PBEsol run on cubic Mg₃HgTe₄ (P-43m), pressure: 6 GPa (remark: without LO-TO splitting) finished: maximum zone-center phonon frequency (no LO-TO splitting) = 310 1/cm
r²SCAN run on tetragonal TaZrCrRu (P4mm) (remark: without LO-TO splitting) finished: maximum zone-center phonon frequency (no LO-TO splitting) = 264 1/cm
r²SCAN run on cubic NbPt₃ (Pm-3m), under biaxial strain of +1% in the (001) plane, other dimensions fixed (remark: without LO-TO splitting) finished: maximum zone-center phonon frequency (no LO-TO splitting) = 155 1/cm
r²SCAN run on L21 TiCo₂Ga (remark: without LO-TO splitting) finished: maximum zone-center phonon frequency (no LO-TO splitting) = 273 1/cm
PBEsol run on monoclinic K₂Tl₃InCl₆ (C2) (remark: without LO-TO splitting) finished: maximum zone-center phonon frequency (no LO-TO splitting) = 151 1/cm
r²SCAN run on Tl2S (P-3m1), on the lattice of Tl2Se (remark: without LO-TO splitting) finished: maximum zone-center phonon frequency (no LO-TO splitting) = 156 1/cm
r²SCAN run on tetragonal RuCo₂GeSi₂ (P4mm) (remark: without LO-TO splitting) finished: maximum zone-center phonon frequency (no LO-TO splitting) = 430 1/cm
HSE06 run on trigonal Ga₃NAs₂ (P3m1) (remark: without LO-TO splitting) finished: maximum zone-center phonon frequency (no LO-TO splitting) = 590 1/cm
SOGGA run on rhombohedral Sr₃VPO₈ (R3m), pressure: 10 GPa (remark: without LO-TO splitting) finished: maximum zone-center phonon frequency (no LO-TO splitting) = 1038 1/cm
Tersoff (force field) run on zinc-blende ZnO, -2.4% [001] uniaxial strain (remark: without LO-TO splitting) finished: maximum zone-center phonon frequency (no LO-TO splitting) = 708 1/cm [lab value: unstrained ZnO (P63mc): highest zone-centre phonon = 551.7 cm⁻¹ (single crystal, 10 K, inelastic neutron scattering)]
SG4 run on C15 HfCr₂ (remark: without LO-TO splitting) finished: maximum zone-center phonon frequency (no LO-TO splitting) = 363 1/cm
PBEsol run on PtNi2Si4 (R-3m), at 3 GPa (remark: without LO-TO splitting) finished: maximum zone-center phonon frequency (no LO-TO splitting) = 395 1/cm
r²SCAN run on Mg5CdO6 (P-3m1) (remark: without LO-TO splitting) finished: maximum zone-center phonon frequency (no LO-TO splitting) = 676 1/cm
r²SCAN run on Rb2AsI5 (I4mm) (remark: without LO-TO splitting) finished: maximum zone-center phonon frequency (no LO-TO splitting) = 232 1/cm
PBEsol run on Sr2ZnNBi (P21/m) (remark: without LO-TO splitting) finished: maximum zone-center phonon frequency (no LO-TO splitting) = 606 1/cm
PET-OMat-S (machine-learned potential) run on rhombohedral In₂Ga₅P₃As₄ (R3m) (remark: without LO-TO splitting) finished: maximum zone-center phonon frequency (no LO-TO splitting) = 350 1/cm
HISS run on rhombohedral Sc₂InN (R-3m) (remark: without LO-TO splitting) finished: maximum zone-center phonon frequency (no LO-TO splitting) = 466 1/cm
HISS run on NbCrN (P4/nmm), +2% uniaxial strain along [001] (remark: without LO-TO splitting) finished: maximum zone-center phonon frequency (no LO-TO splitting) = 617 1/cm
MACE-MPA-0 (machine-learned potential) run on LaLuCu2O2Te2 (P4mm) (remark: without LO-TO splitting) finished: maximum zone-center phonon frequency (no LO-TO splitting) = 411 1/cm
MACE-MPA-0 (machine-learned potential) run on orthorhombic In₃GaP₃As (Amm2) (remark: without LO-TO splitting) finished: maximum zone-center phonon frequency (no LO-TO splitting) = 328 1/cm
r²SCAN run on Cu3SbS4 (P-43m), +1.2% uniaxial strain along [111] (remark: without LO-TO splitting) finished: maximum zone-center phonon frequency (no LO-TO splitting) = 302 1/cm [lab value: Cu3SbS4 (I-42m): highest zone-centre phonon = 340 cm⁻¹ (nanostructure, micro-Raman)]
CHGNet 0.3.0 (machine-learned potential) run on PbSnSSe (R3m), +0.8% uniaxial strain along [1-100] (remark: doubtful: the cells may differ in a second way, such as a distortion that only some of them made, so their differences needn't come from the stated change; without LO-TO splitting) finished: maximum zone-center phonon frequency (no LO-TO splitting) = 157 1/cm
PET-OMAD-S+D3(BJ) (machine-learned potential) run on ZrS2 (R-3m) (remark: without LO-TO splitting) finished: maximum zone-center phonon frequency (no LO-TO splitting) = 333 1/cm [lab value: ZrS2 (P-3m1): highest zone-centre phonon = 335 cm⁻¹ (Raman at room temperature)]
r²SCAN run on trigonal Pd₂In₃ (P-3m1), -2.4% (0001) biaxial strain (remark: doubtful: the k-mesh, or the interpolation on it, may be too coarse; without LO-TO splitting) finished: maximum zone-center phonon frequency (no LO-TO splitting) = 190 1/cm
r2SCAN+D4 run on monoclinic Ba₄P₂FBr (P2/m) (remark: without LO-TO splitting) finished: maximum zone-center phonon frequency (no LO-TO splitting) = 244 1/cm
PBEsol run on rhombohedral ScInS₃ (R3c), in the ScBiS₃ lattice (remark: without LO-TO splitting) finished: maximum zone-center phonon frequency (no LO-TO splitting) = 298 1/cm
HSEsol run on monoclinic ScInW₂N₆ (Pm), -2% (100) biaxial strain (remark: without LO-TO splitting) finished: maximum zone-center phonon frequency (no LO-TO splitting) = 1026 1/cm
r²SCAN run on Cd2Hg4STe5 (P3m1), +1.5% uniaxial strain along [1-100] (remark: without LO-TO splitting) finished: maximum zone-center phonon frequency (no LO-TO splitting) = 262 1/cm
r2SCAN+D3(BJ) run on trigonal AlBiCl₆ (P312) (remark: without LO-TO splitting) finished: maximum zone-center phonon frequency (no LO-TO splitting) = 349 1/cm
Stillinger-Weber (force field) run on rhombohedral Cd₂Hg₂ZnSe₅ (R3m), under biaxial strain of +2.4% in the (10-10) plane, other dimensions fixed (remark: without LO-TO splitting) finished: maximum zone-center phonon frequency (no LO-TO splitting) = 295 1/cm
PBE0-1/3 run on tetragonal Na₂InGaSe₄ (I-4) (remark: without LO-TO splitting) finished: maximum zone-center phonon frequency (no LO-TO splitting) = 254 1/cm
PBEsol run on rhombohedral AuBiS₂ (R-3m), +0.75% (0001) biaxial strain (remark: without LO-TO splitting) finished: maximum zone-center phonon frequency (no LO-TO splitting) = 393 1/cm